First-principles data

## tetragonal Ta₅Ga₃ (I4/mcm)
r2SCAN results
mean linear thermal expansion at 300 K: 7.4 ppm/K
mean linear thermal expansion from 300 to 1000 K: 7.7 ppm/K
fully quasi harmonic thermal expansion at 300 K: 7.7 ppm/K
electrons part of thermal expansion: 0.1 ppm/K
mean Gruneisen parameter at 300 K: 1.78
thermal pressure at 300 K: 4.3 MPa/K

## kagome-staircase nickel orthovanadate
r²SCAN+U results
mean linear thermal expansion at 300 K: 7.1 ppm/K
mean linear thermal expansion from 300 to 1000 K: 8.5 ppm/K
fully quasi harmonic thermal expansion at 300 K: 7.2 ppm/K
mean Gruneisen parameter at 300 K: 1.03
thermal pressure at 300 K: 2.9 MPa/K
zero point swelling: 0.74 % of volume
experiment: linear thermal expansion coefficient 8 10⁻⁶/K (295 K)

## CaF2 (Fm-3m)
r2SCAN results
mean linear thermal expansion at 300 K: 18.4 ppm/K
fully quasi harmonic thermal expansion at 300 K: 20.0 ppm/K
mean Gruneisen parameter at 300 K: 1.77
thermal pressure at 300 K: 4.7 MPa/K
zero point swelling: 1.11 % of volume
volume at 300 K: 13.69 Å³/atom
experiment: linear thermal expansion coefficient 19.5 10⁻⁶/K, Grüneisen parameter 1.74 (from thermal expansion, bulk modulus and specific heat, thermoelastic data), volume 13.59 Å³/atom (diffraction)

## cubic BaF2 (Fm-3m)
r2SCAN results
mean linear thermal expansion at 300 K: 18.0 ppm/K
mean linear thermal expansion from 300 to 1000 K: 18.9 ppm/K
fully quasi harmonic thermal expansion at 300 K: 19.9 ppm/K
mean Gruneisen parameter at 300 K: 1.65
thermal pressure at 300 K: 3.2 MPa/K
zero point swelling: 0.78 % of volume
experiment: Grüneisen parameter 1.806 (fluorite, single crystal, 298 K)

## orthorhombic Ta₃B₄ (Immm)
r2SCAN results
mean linear thermal expansion at 300 K: 5.2 ppm/K
mean linear thermal expansion from 300 to 1000 K: 6.6 ppm/K
fully quasi harmonic thermal expansion at 300 K: 5.4 ppm/K
mean Gruneisen parameter at 300 K: 1.66
thermal pressure at 300 K: 4.7 MPa/K
zero point swelling: 0.61 % of volume

## rock salt stannous telluride (Fm-3m)
r²SCAN+rVV10 results
mean linear thermal expansion at 300 K: 25.0 ppm/K
fully quasi harmonic thermal expansion at 300 K: 33.0 ppm/K
electrons part of thermal expansion: -0.1 ppm/K
mean Gruneisen parameter at 300 K: 2.63
thermal pressure at 300 K: 3.4 MPa/K
zero point swelling: 0.39 % of volume
experiment: linear thermal expansion coefficient 21 10⁻⁶/K (cubic, 270 K)

## zinc blende indium monophosphide (F-43m)
r²SCAN+rVV10 results
mean linear thermal expansion at 300 K: 4.3 ppm/K
mean linear thermal expansion from 300 to 1000 K: 5.0 ppm/K
fully quasi harmonic thermal expansion at 300 K: 4.4 ppm/K
mean Gruneisen parameter at 300 K: 0.62
thermal pressure at 300 K: 0.90 MPa/K
zero point swelling: 0.38 % of volume
experiment: linear thermal expansion coefficient 4.5 10⁻⁶/K (zincblende, 298 K), Grüneisen parameter 0.6 (high-temperature value, thermal expansion)

## CaIr2Ge2 (I4/mmm)
r2SCAN results
mean linear thermal expansion at 300 K: 9.5 ppm/K
mean linear thermal expansion from 300 to 1000 K: 9.9 ppm/K
fully quasi harmonic thermal expansion at 300 K: 10.1 ppm/K
mean Gruneisen parameter at 300 K: 1.65
thermal pressure at 300 K: 3.6 MPa/K
zero point swelling: 0.36 % of volume

## perovskite gadolinium scandium oxide
r2SCAN results
mean linear thermal expansion at 300 K: 7.6 ppm/K
mean linear thermal expansion from 300 to 1000 K: 8.8 ppm/K
fully quasi harmonic thermal expansion at 300 K: 7.8 ppm/K
mean Gruneisen parameter at 300 K: 1.48
thermal pressure at 300 K: 3.9 MPa/K
zero point swelling: 0.65 % of volume
experiment: linear thermal expansion coefficient 10.9 10⁻⁶/K (orthorhombic perovskite, single crystal)

## BaZn (Pm-3m)
r2SCAN results
mean linear thermal expansion at 300 K: 22.0 ppm/K
fully quasi harmonic thermal expansion at 300 K: 24.0 ppm/K
electrons part of thermal expansion: 0.2 ppm/K
mean Gruneisen parameter at 300 K: 1.18
thermal pressure at 300 K: 1.4 MPa/K
zero point swelling: 0.35 % of volume

## tetragonal BaZrN₂ (P4/nmm)
r2SCAN results
mean linear thermal expansion at 300 K: 7.8 ppm/K
mean linear thermal expansion from 300 to 1000 K: 8.7 ppm/K
fully quasi harmonic thermal expansion at 300 K: 8.1 ppm/K
mean Gruneisen parameter at 300 K: 1.31
thermal pressure at 300 K: 2.4 MPa/K
zero point swelling: 0.47 % of volume

## CrB-type vanadium monoboride
r2SCAN results
mean linear thermal expansion at 300 K: 5.2 ppm/K
mean linear thermal expansion from 300 to 1000 K: 6.9 ppm/K
fully quasi harmonic thermal expansion at 300 K: 5.3 ppm/K
electrons part of thermal expansion: 0.1 ppm/K
mean Gruneisen parameter at 300 K: 1.41
thermal pressure at 300 K: 4.3 MPa/K

## pyrochlore lanthanum zirconium oxide
r2SCAN results
mean linear thermal expansion at 300 K: 9.7 ppm/K
mean linear thermal expansion from 300 to 1000 K: 10.8 ppm/K
fully quasi harmonic thermal expansion at 300 K: 10.5 ppm/K
mean Gruneisen parameter at 300 K: 2.08
thermal pressure at 300 K: 4.9 MPa/K
zero point swelling: 0.60 % of volume
experiment: linear thermal expansion coefficient 9.2 10⁻⁶/K

## tetragonal MgNi₂O₄ (I4₁/a)
r²SCAN+U results
mean linear thermal expansion at 300 K: 6.3 ppm/K
mean linear thermal expansion from 300 to 1000 K: 8.1 ppm/K
fully quasi harmonic thermal expansion at 300 K: 6.4 ppm/K
mean Gruneisen parameter at 300 K: 1.06
thermal pressure at 300 K: 3.2 MPa/K
zero point swelling: 0.89 % of volume

## Sr2GaSbO6 (I4/m)
r2SCAN results
mean linear thermal expansion at 300 K: 9.7 ppm/K
mean linear thermal expansion from 300 to 1000 K: 11.2 ppm/K
fully quasi harmonic thermal expansion at 300 K: 10.3 ppm/K
mean Gruneisen parameter at 300 K: 1.76
thermal pressure at 300 K: 4.8 MPa/K
zero point swelling: 0.79 % of volume

## cubic Sc₄Ir₇Ge₆ (Im-3m)
r2SCAN results
mean linear thermal expansion at 300 K: 8.5 ppm/K
mean linear thermal expansion from 300 to 1000 K: 8.9 ppm/K
fully quasi harmonic thermal expansion at 300 K: 8.9 ppm/K
mean Gruneisen parameter at 300 K: 1.97
thermal pressure at 300 K: 4.9 MPa/K
zero point swelling: 0.32 % of volume